formula  symmetry  system  lab value  functional  remark  result
Pb2ZrNbO6  #123  ε_biax = +1% in the (001) plane  -  SevenNet-0 (machine-learned potential)  -  atomic volume 14.6 Å³ per atom
diamond cubic Si  -  -  shear modulus = 64.1 GPa, Young's modulus = 163 GPa, C11 = 166 GPa (diamond, ultrasonic wave propagation), C12 = 65.23 GPa (single crystal, 298 K), C44 = 79 GPa (diamond, single crystal, 298 K, p-type, 160 ohm cm, Debye-Sears effect)  SCC-DFTB (tight binding)  -  Hill-averaged shear modulus GH 61.96 GPa; Young's modulus (Voigt–Reuss–Hill average) 153.5 GPa; elastic stiffness c11 158.5 GPa; elastic stiffness c12 67.41 GPa; elastic stiffness c44 76.16 GPa
SnGe7S2Se6  #6  ε_biax = +0.8% in the (001) plane  -  PBEsol  -  directionally averaged hole effective mass (harmonic mean) 0.535 m0
ScTiN2  P3m1  -  -  PBEsol  -  a-axis lattice constant 3.055 Å; c-axis length 15.00 Å; density ρ 4.965 g/cm³; average nearest-neighbor distance ⟨dNN⟩ 2.146 Å
La2YAl3O9  P-3m1  +0.8% uniaxial strain along [11-20]  -  PBE  -  atomic volume 10.9 Å³ per atom
Hf3Ti2Ga3  #193  ε_biax = +1.2% in the (0001) plane  -  r2SCAN  -  a-axis lattice constant 7.916 Å; c-axis length 5.411 Å; density ρ 9.505 g/cm³; average nearest-neighbor distance ⟨dNN⟩ 2.740 Å; shortest Ti nearest-neighbour distance 2.706 Å; largest Ti–ligand distance in the first coordination shell 2.775 Å
RuNiSi2  #4  -  -  PBEsol  -  formation energy -0.69 eV/atom
ThOS  #129  -  -  PBEsol  doubtful  εs 24.7
CaCdCl4  -  2D sheet, uniaxially strained in-plane by -1.5%, normal to a shortest lattice vector  -  revPBE+D3  -  IP 8.14 eV
Li3VO4  Pmn21  -  -  r2SCAN  -  net spin moment 0.00 μB per atom
Hf2TiC3  I4/mmm  -  -  r2SCAN+SOC  -  formation energy -1.06 eV/atom
Au2AsPO8  C2  -  -  SevenNet-l3i5 (machine-learned potential)  -  bulk elastic modulus 26 GPa
TaSiC2  #6  -  -  PET-OMat-S (machine-learned potential)  -  atomic volume 12.4 Å³ per atom
ScNbO4  P-4m2  -  ScNbO4 (monoclinic wolframite-type, P2/c): band gap = 4.8 eV (powder, UV-vis diffuse reflectance)  GW (G0W0 from PBE)  -  calculated energy gap 2.92 eV
PbGe4Se3Te2  #160  ε_biax = +2.4% in the (0001) plane  -  optB88-vdW  -  conduction-band effective mass 0.24 m0
HfTi3O8  #71  ε_biax = +1.2% in the (001) plane  -  r2SCAN  -  largest Ti–ligand distance in the first coordination shell 2.027 Å; strain perpendicular to the (001) plane -0.403 %
NiCo3  #221  -  -  PBEsol  doubtful  longitudinal wave speed cL in a polycrystal 6.491 km/s
SnZnSSe  -  2D sheet  -  HSEsol  -  calculated energy gap 0.57 eV
BaLaBi  #139  -  -  MACE-MPA-0 (machine-learned potential)  -  atomic volume 39.9 Å³ per atom
Pb2HfTiO6  P4mm  -1.5% biaxial strain in the (100) plane  -  PBEsol+U  -  atomic volume 13.1 Å³ per atom
WMo3N4  P-3m1  -  -  PET-OMAD-S (machine-learned potential)  -  Hill-averaged shear modulus GH 180.8 GPa; Young's modulus (Voigt–Reuss–Hill average) 463.2 GPa; elastic stiffness c11 539.0 GPa; elastic stiffness c12 235.1 GPa; elastic stiffness c13 241.6 GPa; elastic stiffness c33 668.2 GPa
CdZn4S5  #119  same cell size and shape as CdZn4Se5  CdZn4S5 (alloy, F-43m): band gap = 3.25 eV (film, 190 nm, optical absorption)  PBEsol  -  calculated energy gap 1.21 eV
RuNi4Si10  #166  -  -  PBEsol  -  density ρ 5.109 g/cm³; average nearest-neighbor distance ⟨dNN⟩ 2.335 Å; a-axis lattice constant 3.824 Å; c-axis length 47.49 Å; mean bond length between the Ru site and its 8 nearest neighbours 2.406 Å
Sc3InN4  #11  uniaxial strain ∥ [100]: +1.5%  -  r2SCAN  -  a-axis lattice constant 5.640 Å; lattice constant b 3.215 Å; c-axis length 10.63 Å; density ρ 5.343 g/cm³; average nearest-neighbor distance ⟨dNN⟩ 2.249 Å; shortest In nearest-neighbour distance 2.306 Å
Rb3NbS4  I-42m  -  -  PBE  -  calculated direct band gap 2.460 eV
CrNbO4  #63  -  -  SevenNet-0 (machine-learned potential)  -  lowest ω_opt(Γ) (< 0 if imaginary) 111.5 cm-1
TiNiGe2  #31  uniaxial strain ∥ [100]: -2.25%  -  r2SCAN  -  calculated energy gap 0.00 eV
KBa4Sb3O  #140  -  -  MACE-MPA-0+D3(BJ) (machine-learned potential)  -  formation energy -1.39 eV/atom
NiPtAl3  P3m1  -  -  SevenNet-l3i5 (machine-learned potential)  -  lowest ω_opt(Γ) (< 0 if imaginary) 133.2 cm-1
NbW3SSe7  #156  uniaxial strain ∥ [1-100]: +1%  -  GFN1-xTB (tight binding)  -  calculated energy gap 0.00 eV
FeMn3Zn4  P4/mmm  -  -  PBEsol  -  a-axis lattice constant 5.280 Å; c-axis length 3.596 Å; density ρ 7.988 g/cm³; average nearest-neighbor distance ⟨dNN⟩ 2.588 Å; shortest Mn nearest-neighbour distance 2.592 Å; largest Mn–ligand distance in the first coordination shell 2.640 Å
rocksalt InN  -  -  InN (P63mc): volume = 15.39 Å³/atom (diffraction)  GFN1-xTB (tight binding)  -  atomic volume 14.4 Å³ per atom